Computed values

titanium triselenide (space group P2_1/m, monoclinic) was studied in r2SCAN+D3(BJ), where its softest optical mode frequency at q = 0 (negative if unstable) equals 43.74 1/cm.
Within HSE, PbLaAuSeTe2 (space group Cmcm) (on the lattice of PbLaAgSeTe2) is found to have a softest optical mode frequency at q = 0 (negative if unstable) of -40.06 1/cm.
wurtzite GaN (space group P63mc) (+1% biaxial strain in the (10-10) plane) was studied in GGA-PBEsol, where its softest optical mode frequency at q = 0 (negative if unstable) equals 136.0 1/cm, its average ε∞ equals 5.992 and its directionally averaged long-wavelength refractive index equals 2.448. In experiments on unstrained GaN (wurtzite, P63mc), the electronic permittivity is 5.47 (300 K) and the refractive index is 2.35 (at 1000 nm).
Ir1 Rh1 Ta1 Zn1 (space group I-4m2, tetragonal) (+1.5% [001] uniaxial strain) was studied in r²SCAN, where its softest optical mode frequency at q = 0 (negative if unstable) equals 130.5 1/cm.
Within GGA-PBEsol, ZnO (space group F-43m) (+2.25% shear strain between [001] and [110]) is found to have a softest optical mode frequency at q = 0 (negative if unstable) of 383.6 1/cm, a Tr(κL)/3 at 300 K of 53.37 W/m·K and a directionally averaged lattice thermal conductivity at 300 K without isotope scattering of 59.77 W/m·K. In the lab, unstrained ZnO (P63mc) shows a thermal conductivity of 60 W/(m K) (300 K).
ordered LaIn0.5Ga0.5 (space group P4/mmm, tetragonal) was studied in GGA-PBEsol, where its softest optical mode frequency at q = 0 (negative if unstable) equals 76.38 1/cm.
Within GGA-PBEsol, Ag1 Ta1 Zn2 (space group P4mm, tetragonal) is found to have a softest optical mode frequency at q = 0 (negative if unstable) of 97.74 1/cm, a 300 K lattice-scattering resistivity in the basal plane of 9.280 μΩ cm, an e-ph resistivity at 300 K (I ∥ c) of 15.90 μΩ cm, an e-ph coupling constant of 0.242 and a mean free path le of conduction electrons at 300 K of 13.24 nm.
Within GGA-PBEsol, Cd3 S1 Te3 Zn1 (space group P3m1, trigonal) is found to have a softest optical mode frequency at q = 0 (negative if unstable) of 22.70 1/cm.
Within rVV10, trifluorosilane (space group Cmc2_1, orthorhombic) is found to have a softest optical mode frequency at q = 0 (negative if unstable) of 37.95 1/cm.
Within PET-OMAD-S (machine-learned potential), Cu4 Ni1 (space group I4/m, tetragonal) ((001) in-plane biaxial strain of -2.4%) is found to have a softest optical mode frequency at q = 0 (negative if unstable) of 173.9 1/cm.
Ag1 Ga1 Mg1 Se3 (space group Cm, monoclinic) was studied in GGA-PBEsol, where its softest optical mode frequency at q = 0 (negative if unstable) equals 33.04 1/cm.
Within r2SCAN+D3(BJ), Ga1 S1 Sb1 Se2 (space group R3m, rhombohedral) is found to have a softest optical mode frequency at q = 0 (negative if unstable) of 28.10 1/cm.
Within GGA-PBEsol, Co1 Ga2 (space group P4/mmm, tetragonal) is found to have a softest optical mode frequency at q = 0 (negative if unstable) of 123.0 1/cm, a 300 K lattice-scattering resistivity in the basal plane of 7.655 μΩ cm, an e-ph resistivity at 300 K (I ∥ c) of 17.10 μΩ cm, an e-ph coupling constant of 0.346 and a mean free path le of conduction electrons at 300 K of 11.79 nm.
Within LDA, O1 Rb4 Se1 (space group P4/mmm, tetragonal) is found to have a softest optical mode frequency at q = 0 (negative if unstable) of 36.41 1/cm.
Cd2 Hg2 Mg1 Te5 (space group R3m, rhombohedral) was studied in PET-OMat-S+D3(BJ) (machine-learned potential), where its softest optical mode frequency at q = 0 (negative if unstable) equals 13.89 1/cm.
Ag2 Pb1 Te4 Zn1 (space group I-42m, tetragonal) (at p = 4 GPa) was studied in GGA-PBEsol, where its softest optical mode frequency at q = 0 (negative if unstable) equals 15.35 1/cm.
C3 Cr1 Si1 Ta1 (space group P3m1, trigonal) was studied in GGA-PBEsol, where its softest optical mode frequency at q = 0 (negative if unstable) equals 88.89 1/cm.
Within MACE-MPA-0 (machine-learned potential), Ta2Ag (space group P4/nmm) is found to have a softest optical mode frequency at q = 0 (negative if unstable) of 62.43 1/cm.
Within GGA-PBEsol, Ga4 In1 P3 Sb2 (space group R3m, rhombohedral) is found to have a softest optical mode frequency at q = 0 (negative if unstable) of 36.07 1/cm.
Hg4 S2 Te3 Zn1 (space group R3m, rhombohedral) was studied in Stillinger-Weber (force field), where its softest optical mode frequency at q = 0 (negative if unstable) equals 25.42 1/cm.
Within r²SCAN, Ni2 Si3 (space group P6_3/mmc, hexagonal) is found to have a softest optical mode frequency at q = 0 (negative if unstable) of 104.5 1/cm.
silver diphosphide (space group P2_1/c, monoclinic) ((100) in-plane biaxial strain of +1%) was studied in r²SCAN, where its softest optical mode frequency at q = 0 (negative if unstable) equals 52.84 1/cm, its Tr(κL)/3 at 300 K equals 1.205 W/m·K and its directionally averaged lattice thermal conductivity at 300 K without isotope scattering equals 1.206 W/m·K. When unstrained AgP2 (P21/c) is measured, the thermal conductivity is 1.2 W/(m K) (polycrystal, 295 K, less the electrons' part, lattice part of the measured thermal conductivity).
Within GGA-PBEsol, Sn3ZnO4 (space group Pm) is found to have a softest optical mode frequency at q = 0 (negative if unstable) of 26.80 1/cm.
dicadmium stannate (space group Pbam, orthorhombic) was studied in r²SCAN, where its softest optical mode frequency at q = 0 (negative if unstable) equals 76.91 1/cm, its Tr(κL)/3 at 300 K equals 6.948 W/m·K and its directionally averaged lattice thermal conductivity at 300 K without isotope scattering equals 7.024 W/m·K.